| crystal | space group | system | method | result | expt. |
|---|---|---|---|---|---|
| monoclinic Ni₃Ge₂ | P2/c, #13 | - | HSE06 | density of states within about 0.4 eV of the Fermi level 0.335 states/eV per atom | - |
| hexagonal Ba₃Sr₂Al₅Sn | P-6m2, #187 | Sn_Al× (4-fold site), 33-atom supercell | r2SCAN | density of states within about 0.4 eV of the Fermi level 0.384 states/eV per atom | - |
| zircon-type lutetium vanadate | - | Pd_V, substitution level 1/6 | r²SCAN+rVV10 | theoretical widest gap near the Fermi level 0.830 eV; theoretical gap between filled and empty levels 0.800 eV | undoped LuVO4 (I41/amd): band gap 3.76 eV (optical absorption) |
| rhombohedral La₈As₃PSe₄ | R-3m, #166 | Y_La (next to 2 As, 1 P and 3 Se), substitution level 1/16 | r2SCAN | lattice constant a 8.633 Å; lattice constant c 21.30 Å; mean distance from the doped site to its 6 nearest neighbours 2.977 Å; change in volume per atom -1.018 % | - |